DFT results

crystal	symmetry	system	observed	functional	remark	formation energy [eV/atom]
trigonal SnC	P3m1	-	-	PBE	-	0.79
tetragonal Li₃AuCl₄	I4/mmm	-	-	PET-OMat-S (machine-learned potential)	-	-1.44
Ge3BiGaTe6	R3m	-	-	vdW-DF-cx	doubtful: it includes the strain energy of another functional's geometry	-0.17
CoGeTe2	C2/m	-	-	MACE-MPA-0 (machine-learned potential)	-	0.04
ZrMoO5	I4mm	-	-	r²SCAN	-	-2.63
tetragonal FeMn₂CSn	P4/mmm	-	-	PBE	-	-0.03
tetragonal SrPbRu₂O₆	I4̄2m	-	-	PBE	-	-1.36
tetragonal Cu₂Co₃Ni₃	P4mm	-	-	LAK	doubtful: it includes the strain energy of another functional's geometry	0.11
tetragonal TiNbSi₄	I4/mmm	-	-	MACE-MPA-0 (machine-learned potential)	-	-0.15
monoclinic TiCoNi₂Al₄	Pm	-	-	PBEsol	-	-0.31
orthorhombic ordered Mg₀.₇₅Zn₀.₂₅O	Cmmm	-	-	PBE	-	-2.37
monoclinic PtAg₃Sn₄	P2/m	-	-	vdW-DF2	-	-0.01
orthorhombic MnTiO₄	Cmmm	-	-	r²SCAN	not the ground state; doubtful: it includes the strain energy of another functional's geometry	-2.67
B2 AuZn	Pm-3m	-	formation enthalpy -46.1 kJ/mol (298 K)	r²SCAN	-	-0.22
alpha-quartz GeO2	P3221	-	formation enthalpy -550 kJ/mol (298 K, thermochemical tables)	PBE	-	-1.60
monoclinic In₄P₃Cl₃	Cm	-	-	LDA	doubtful: it includes the strain energy of another functional's geometry	-0.47
rhombohedral RbGeI3	R3m	-	-	MS2	doubtful: it includes the strain energy of another functional's geometry	-0.94
cubic Ru₂FeTa	Fm3̄m	-	-	PBEsol	-	-0.14
PtSSe	-	atomically thin sheet	-	r²SCAN	-	-0.43
tetragonal Pb₂AlSbO₆	P4/mmm	-	-	MACE-MPA-0 (machine-learned potential)	-	-1.77
PbGeSe3	R3m	-	-	LDA	doubtful: it includes the strain energy of another functional's geometry	-0.19
monoclinic Y₈Co₅C₁₂	C2/m	-	-	PBE	-	-0.29
tetragonal PbSnSSe	P4/mmm	-	-	MS2	doubtful: it includes the strain energy of another functional's geometry	-0.44
Ba2ZrTiO6	P4/mmm	-	-	revPBE	doubtful: it includes the strain energy of another functional's geometry	-2.99
orthorhombic TmEuIr₂Ge₄	Immm	-	-	PBE+U	-	-0.72
tetragonal Zr₂PbSiO₈	I4̄	-	-	PBE	-	-2.53
HfZr2CN2	C2/c	-	-	PET-OMAD-S (machine-learned potential)	-	-1.69
layered hexagonal ScN	-	-	ScN (Fm-3m): formation enthalpy -284.5 kJ/mol, or -1.474 eV/atom (single crystal, 298 K)	PBE	-	-1.84
rhombohedral LiMnO₂	R3m	-	LiMnO2 (Pmmn): formation enthalpy -839.4 kJ/mol, or -2.175 eV/atom (powder, 300 K)	PBE	not the ground state	-1.74
tetragonal InAgO	P4/mmm	-	-	RPBE	-	-0.23
trigonal Y₃Sc₂InAs₆	P3m1	-	-	PBEsol	-	-1.21
HfSnS4	-	sheet	-	PBE	-	-0.93